revPBE+D3(BJ) predicts that triclinic Ga3Al3As4P2 (#1) (remark: doubtful) has an effective mass of electrons of 0.37 m₀. LDA gives the (010) surface of orthorhombic NiGe (Pnma) (7.0 Å film) a workfunction of 4.55 eV. rev-vdW-DF2 predicts that the (100) surface of Ag2HgSiTe4 (I-42m) (12.6 Å film) has a CBM depth below vacuum of 4.50 eV. vdW-DF-cx gives the (110) surface plane of tetragonal Ti2ZrCN2 (#107) (8.7 Å thick film) a workfunction of 3.04 eV. PET-OMat-S (machine-learned potential) gives monoclinic LaYCo4Au4As4 (#6) a Voigt–Reuss–Hill shear modulus of 24.22 GPa, an E_VRH of 66.86 GPa and a highest Γ-point phonon frequency of the simulation cell of 250.5 cm-1. rigid-ion Morse (force field) gives the (100) surface of SrCaTi2O6 (I-42m) (5.5 Å film) an E_surf of 1.34 J/m^2. PBE gives the (101) surface of L10 FePt (P4/mmm) (13.1 Å film) a workfunction of 4.92 eV. PBEsol predicts that the (11-20) surface of Cd2STe (P3m1) (8.7 Å film) has an E_surf of 0.22 J/m^2. HSE06@PBE predicts that the (001) surface plane of CaC2-type BaO2 (6.9 Å thick film) has a CBM depth below vacuum of 1.49 eV. HSE06@PBE gives a freestanding sheet of PbO a calculated largest energy gap near the Fermi level of 3.812 eV and a calculated highest occupied to lowest unoccupied eigenvalue gap of 3.812 eV. HSE06 predicts that a sheet of BN (P-6m2) (4 layers) has a calculated Eg of 5.67 eV. When BN (P-6m2) is measured, the optical gap is 5.83 eV (film, 1 layer, UV-vis absorption). PBEsol gives cubic V4GaS8 (#216) a magnetic moment per atom of 0.33 Bohr magnetons per atom. Measurements on V4GaS8 (F-43m) find a saturation moment per atom of 0.062 μB. PBE gives the (110) surface plane of tetragonal HfZrO4 (#88) (7.2 Å thick film) a CBM depth below vacuum of 2.29 eV. LDA (VWN) gives hexagonal MoSeTe (#186) a calculated Eg of 0.53 eV. r²SCAN gives a freestanding sheet of Pb3SiC2 (remark: doubtful) a workfunction of 4.60 eV. PBEsol gives the (010) surface plane of orthorhombic CsPbBr3 (4.5 Å thick film) an ionization potential of 6.36 eV. In the lab, CsPbBr3 (orthorhombic perovskite, Pnma) shows an ionisation energy of 6.53 eV (film, UPS with fitted band onset). PBE+D3(BJ) predicts that rhombohedral Sn4As3 (#166) has an atomic volume of 25.3 Å³/atom. Experiment gives it a volume of 24.76 Å³/atom (diffraction). SevenNet-l3i5 (machine-learned potential) gives a neutral P-on-As antisite defect in CuAu-ordered Ga2PAs (32-atom supercell, elemental reference states) an E_f of -0.12 eV. PBE+D3(BJ) predicts that 2H-WSSe (P63mc) has a length of lattice vector a of 3.216 Å and a c-axis lattice parameter of 12.44 Å. r²SCAN gives the (110) surface plane of tetragonal ScTaFeCo (#99) (6.5 Å thick film) (remark: doubtful: it includes the strain energy of another functional's geometry) an E_surf of 2.24 J/m^2. PBE predicts that the (001) surface plane of orthorhombic TiTa2Si6 (#21) (6.6 Å thick film) has a density of states N(E) averaged over approximately EF ± 0.2 eV of 0.948 states/eV per atom. PBE+D3(BJ) gives monoclinic BiSbTe3 (#8) a length of lattice vector a of 14.99 Å, a lattice parameter b of 8.660 Å, a c-axis lattice parameter of 11.20 Å, a density ρ of 7.281 g cm⁻³, an average nearest-neighbor distance ⟨dNN⟩ of 3.044 Å and a ∠(a, c) of the conventional cell of 116.5 °. rev-vdW-DF2 gives a freestanding sheet of orthorhombic ScHO2 (#36) (3 ML) a thickness d from the bottommost to the topmost atom of 19.21 Å and a mean spacing of neighbouring layers of 6.490 Å. PBEsol predicts that the (11-20) surface plane of trigonal In2GaAs3 (#156) (4.2 Å thick film) has a CBM depth below vacuum of 3.66 eV. HSE06@PBE gives the (100) surface plane of orthorhombic Al2GaPAs2 (#44) (9.9 Å thick film) a CBM depth below vacuum of 4.27 eV. r²SCAN gives Al5PAs4 (R3m) a calculated direct gap Eg,dir of 2.431 eV. PET-OMAD-S (machine-learned potential) predicts that the (001) surface plane of orthorhombic HfO2 (#61) (5.1 Å thick film) has an E_surf of 1.63 J/m^2. r²SCAN predicts that Ta3Hf5Si8 (Pmm2) has a density of states N(E) averaged over approximately EF ± 0.4 eV of 0.450 states/eV per atom. PBEsol+D3(BJ) predicts that the (11-20) surface of 15R-ZnS (R3m) (7.6 Å film) (remark: doubtful: it includes the strain energy of another functional's geometry) has an E_surf of 0.76 J/m^2. PBE predicts that wurtzite AlSb (P63mc) has a length of lattice vector a of 4.394 Å, a c-axis lattice parameter of 7.233 Å, a density ρ of 4.084 g cm⁻³, an average nearest-neighbor distance ⟨dNN⟩ of 2.695 Å and a shortest nearest-neighbor distance of 2.695 Å. Measurements on AlSb (zincblende, F-43m) find a density of 4.22 g/cm³. rev-vdW-DF2 predicts that trigonal CdGe2SiTe5 (#156) has a density of states N(E) averaged over approximately EF ± 0.4 eV of 0.520 states/eV per atom. LDA predicts that Sb substituting for Si (site 2 of 2) in SnSiGe2 (R3m) (1 in 8) (remark: doubtful: it includes the strain energy of another functional's geometry) has a substitutional energy of 0.44 eV.